DFT results

Task: estimate the PBE0 result for ordered InP₀.₆Sb₀.₄ (112̄0) [R3m, No. 160] (6.5-Å-thick slab).
Answer: calculated band gap Eg 1.7 eV

Task: estimate the HSE06@PBE result for an ultrathin sheet of Si₄H (outermost H replaced by Cl).
Answer: calculated band gap Eg 1.5 eV

Q: What does DFT (PBE) give for the (11-20) surface of ZrNbBSi [R3m] (6.8 Å film)?
A: The calculated band gap Eg is 0.0 eV.

Task: estimate the DFT-LDA result for bct carbon (101) [I4/mmm, No. 139] (film thickness: 8.6 Å, termination: H).
Answer: calculated band gap Eg 2.2 eV
Experimentally, bulk C (diamond, Fd-3m) has a band gap of 5.4 eV (298 K).

Task: estimate the B3LYP result for BaTiO3 [Amm2].
Answer: calculated band gap Eg 4.1 eV
When BaTiO3 (phase not stated) is measured, the band gap is 3.41 eV (polycrystal, thermal gap extrapolated to 0 K from high-temperature redox enthalpies, high-temperature equilibrium conductivity).

Task: estimate the HSE06@PBE result for ilmenite-type lithium tantalate.
Answer: calculated band gap Eg 6.2 eV
In the lab, LiTaO3 (R3c) shows a band gap of 4.5 eV (UV absorption edge).

Task: estimate the DFT (r2SCAN) result for 4H-zinc selenide.
Answer: calculated band gap Eg 1.9 eV
Experiment gives ZnSe (F-43m) a band gap of 2.82 eV.

Q: What does hybrid DFT (HSE06) give for Ge₅Si (100) [Imm2, No. 44] (film thickness: 8.0 Å, termination: H)?
A: The calculated band gap Eg is 1.9 eV.

Task: estimate the HSE06@PBE result for a sheet of InGaSe2 [P3m1] (2 layers).
Answer: calculated band gap Eg 1.7 eV

Q: What does GW (G0W0@PBE) give for ordered Si₀.₅Ge₀.₅ [Cm, No. 8]?
A: The calculated band gap Eg is 0.9 eV.
In experiments on Si0.5Ge0.5 (alloy, amorphous), the optical gap is 1.43 eV (film, hydrogenated a-Si,Ge:H, about 50 at.% Ge, magnetron sputtered, Tauc plot).

Task: estimate the HSE06@PBE result for the (110) surface of orthorhombic tridymite (silica) [C222₁, No. 20] (4.4-Å-thick slab).
Answer: calculated band gap Eg 7.4 eV
Experimentally, bulk SiO2 (quartz, P3121) has a band gap of 9.0 eV (approximate).

Task: estimate the DFT (PBEsol) result for wurtzite cadmium telluride (112̄0) [P6₃mc, No. 186] (11.5-Å-thick slab).
Answer: calculated band gap Eg 1.5 eV
Experiment gives CdTe (P63mc) a band gap of 1.47 eV (film, UV-Vis absorption).

Task: estimate the WC result for the (100) surface of MgCd4S4Te [I-4m2] (6.4 Å film).
Answer: calculated band gap Eg 1.2 eV

Q: What does hybrid DFT (HSE06) give for ordered In₀.₅Ga₀.₅P (112̄0) [P3m1, No. 156] (6.1-Å-thick slab)?
A: The calculated band gap Eg is 1.8 eV.
In the lab, bulk In0.5Ga0.5P (alloy, F-43m) shows a band gap of 1.92 eV (298 K, totally disordered alloy, near 1:1 Ga:In).

Q: What does hybrid DFT (HSE06) give for an ultrathin sheet of TiSnS₄?
A: The calculated band gap Eg is 0.9 eV.

Task: estimate the DFT (r2SCAN) result for TiCoNiSi₆ (100) [I4mm, No. 107] (7.2-Å-thick slab).
Answer: calculated band gap Eg 0.0 eV